Crystal	Space group	System	Method	Remark	Result	experiment
sodium cadmium antimonide (NaCdSb)	#129	-	DFT-PBEsol	-	elastic constant C33 49.88 GPa; elastic constant C44 10.64 GPa; Poisson's ratio (Hill average) 0.320; longitudinal speed of sound in a polycrystal 2.989 km/s; transverse speed of sound in a polycrystal 1.538 km/s; elastic Debye temperature 171.3 K	NaCdSb (Pnma): longitudinal speed of sound = 2.84 km/s (at room temperature, by ultrasonic echoes), transverse speed of sound = 1.56 km/s (at room temperature, by ultrasonic echoes)
NaTaO2	P63/mmc	-	DFT-PBEsol	-	bulk modulus 165 GPa	-
SrCu₂Sn intermetallic	#166	-	DFT (r2SCAN)	-	density of states within about 0.2 eV of the Fermi level 0.272 states/eV per atom; mean Fermi velocity 7.599 10⁵ m/s; Drude plasma energy (mean over directions) 4.607 eV; Drude plasma energy (in the basal plane) 5.276 eV; Drude plasma energy (along c) 2.830 eV; resistivity times mean free path, ρλ (mean over directions) 20.16 10⁻¹⁶ Ω m²	-
Ba1 Ca3 Cl1 Sb1 Te2	#71	-	DFT-PBEsol	-	volume 33 Å³/atom	-
Al3 As3 S1 Se2 Si3	#157	-	HSE06+D3	-	calculated band gap 1.8 eV	-
H2 I4 K1 Tl1	#97	-	DFT-PBEsol	-	shear modulus (Hill average) 6.38 GPa; Young's modulus (Hill average) 16.51 GPa; elastic constant C11 26.13 GPa; elastic constant C12 14.10 GPa; elastic constant C13 8.55 GPa	-
RhPdZnAl intermetallic	#99	-	hybrid DFT (HSE06)	doubtful: it includes the strain energy of another functional's geometry	formation energy -1.0 eV/atom	-
hafnium titanium germanide (HfTiGe₄)	#38	-2.4% biaxial strain in the (001) plane	PET-OMat-S (machine-learned potential)	-	energy relative to the unstrained cell 12.92 meV/atom; mean in-plane stress, positive in tension -5.235 GPa	-
SrPtAl₂ intermetallic	#160	-	DFT (r2SCAN)	-	calculated band gap 0.0 eV	-
As1 B4 N2 P1	#156	at 12 GPa	DFT (r2SCAN)	-	change in volume -5.192 %	-
magnesium gallium selenide (Mg₂Ga₂Se₅)	#164	-	PBEsol+D3(BJ)	doubtful: it includes the strain energy of another functional's geometry	formation energy -0.9 eV/atom	-
TiNb5N6	P-62m	-	DFT-PBEsol	-	lowest optical phonon at the zone centre (negative if imaginary) 172.0 cm⁻¹; resistivity from phonons at 300 K (in the basal plane) 31.38 μΩ cm; resistivity from phonons at 300 K (along c) 17.04 μΩ cm; electron-phonon coupling constant λ 0.290; electrons' mean free path at 300 K 7.746 nm	-
Al4NPAs2	P-42m	-2% biaxial strain in the (001) plane	TM	-	volume 18 Å³/atom	-
SrAgSb	P63/mmc	-	DFT-PBEsol	without LO-TO splitting	highest zone-center phonon frequency 163 cm-1	-
CsK₃Au₂Bi₂ intermetallic	#6	-	MACE-MPA-0 (machine-learned potential)	doubtful: it relaxed to a cell whose proportions differ from the given one's by over 8%	formation energy -0.4 eV/atom	-
Mo2 S1 Se7 W2	#8	-1.5% uniaxial strain along [001]	PET-MAD-S 1.6+D3(BJ) (machine-learned potential)	-	volume 20 Å³/atom	-
Ge1 Ru2 Si1 Y1	#107	+1% biaxial strain in the (001) plane	DFT (r2SCAN)	-	calculated band gap 0.0 eV	-
Ba₄Tl₃InBi₄ intermetallic	#8	-	PET-OMat-S (machine-learned potential)	-	volume 42 Å³/atom	-
RuCoNiAl₃ intermetallic	#99	-1% biaxial strain in the (001) plane	HSE12	-	density of states within about 0.2 eV of the Fermi level 0.171 states/eV per atom; energy relative to the unstrained cell 3.072 meV/atom; mean in-plane stress, positive in tension -4.293 GPa	-
Al1 As2 N1 Sb2	#156	-	DFT (LDA)	-	lowest optical phonon at the zone centre (negative if imaginary) 20.68 cm⁻¹	-
strontium calcium zinc sulfide (SrCaZnS₃)	#15	-	hybrid DFT (HSE06)	-	calculated smallest direct gap 3.189 eV	-
Au₃In intermetallic	#59	-	TM	-	density of states within about 0.2 eV of the Fermi level 0.301 states/eV per atom	-
Ca1 Cl2 I2 Rb2	#139	-	DFT (LDA)	without LO-TO splitting	highest zone-center phonon frequency 314 cm-1	-
SrHg₃Ga intermetallic	#107	+0.75% uniaxial strain along [100]	DFT-PBEsol	-	lowest optical phonon at the zone centre (negative if imaginary) 23.20 cm⁻¹	-
calcium yttrium lithium sulfide (CaYLiS₃)	#12	-	DFT-PBEsol	without LO-TO splitting	highest zone-center phonon frequency 416 cm-1	-
Mg₄AuCu intermetallic	#97	-	PET-MAD-S 1.6 (machine-learned potential)	-	shear modulus (Hill average) 21.87 GPa; Young's modulus (Hill average) 58.38 GPa; elastic constant C11 73.66 GPa; elastic constant C12 60.52 GPa; elastic constant C13 38.02 GPa; elastic constant C33 109.9 GPa	-
Yb₃LuCo₈ intermetallic	#115	-	DFT-PBEsol	-	formation energy -0.1 eV/atom	-
lead tin selenide (Pb₃SnSe₄)	#166	-3% biaxial strain in the (0001) plane	HISS	-	calculated band gap 0.0 eV	-
Ge3 Pt6 Si1	#12	-	DFT-PBEsol	without LO-TO splitting	highest zone-center phonon frequency 270 cm-1	-
B2 S6 Si1 Sr1	#1	-	r2SCAN+D4	doubtful	mean electron effective mass 0.50 m_e	-
Ti₄WCu₃ intermetallic	#123	-	EAM (force field)	-	lowest optical phonon at the zone centre (negative if imaginary) 79.26 cm⁻¹	-
AgLiIn2Se4	I-4	-	DFT-PBEsol	-	elastic Debye temperature 182.4 K	-